We ran HSE on ordered SbGaS2.5Se0.5 (C2) and found that its volume is 26.6 Å³/atom.
When SnRaLiNaSe4 (I-4) ((001)-plane biaxial strain: -2.4%) is calculated with r²SCAN, the volume is 28.9 Å³/atom.
We ran GGA-PBEsol on AlLu4Mg3 (P4/mmm) ((001)-plane biaxial strain: +2.4%) and found that its volume is 24.2 Å³/atom.
We ran PET-OMat-S (machine-learned potential) on Pt4Zr2HfGe4 (Immm) (under 6 GPa) and found that its volume is 16.9 Å³/atom.
We ran PET-MAD-S 1.6 (machine-learned potential) on PbSnMo6 (P4/mmm) and found that its volume is 16.9 Å³/atom.
We ran LDA on Cr5MgS8 (F-43m) and found that its volume is 17.3 Å³/atom.
We ran BLYP+D3 on LiC2S2 (C2/m) and found that its volume is 18.3 Å³/atom.
We ran SevenNet-l3i5 (machine-learned potential) on BeCd7S7Se (R3m) and found that its volume is 25.1 Å³/atom.
When AlPtYGe (Cmcm) ((001)-plane biaxial strain: -1.5%) is calculated with GGA-PBEsol, the volume is 18.7 Å³/atom.
We ran r²SCAN on wolframite NbInO4 (uniaxial strain ∥ [100]: -0.8%) and found that its volume is 12.1 Å³/atom. In experiments on unstrained NbInO4 (P2/c), the volume is 11.96 Å³/atom (diffraction).
We ran GGA-PBEsol on ordered Hf2Fe2CuRhAl0.5In1.5 (Fmm2) ((001)-plane biaxial strain: -0.5%) and found that its volume is 15.0 Å³/atom.
We ran PET-OMat-S+D3(BJ) (machine-learned potential) on Cu2ZnSnS4 (Pmn21) (at 12 GPa) and found that its volume is 17.4 Å³/atom. Experiment gives Cu2ZnSnS4 (I-4) at ambient pressure a volume of 20.02 Å³/atom (293 K, diffraction).
We ran PET-OMat-S (machine-learned potential) on In5Au3Ag3Pd (P3m1) and found that its volume is 22.6 Å³/atom.
We ran optPBE-vdW on LuCl3 (Pmmn) and found that its volume is 27.5 Å³/atom.
When RhNiTi4 (P4/mmm) is calculated with PET-OMAD-S (machine-learned potential), the volume is 14.5 Å³/atom.
We ran r2SCAN+D3(BJ) on C8H8ClNO6 (P-1) (under 2 GPa) and found that its volume is 8.9 Å³/atom. Measurements on C8H8ClNO6 (P-1) at ambient pressure find a volume of 10.37 Å³/atom (223 K, diffraction).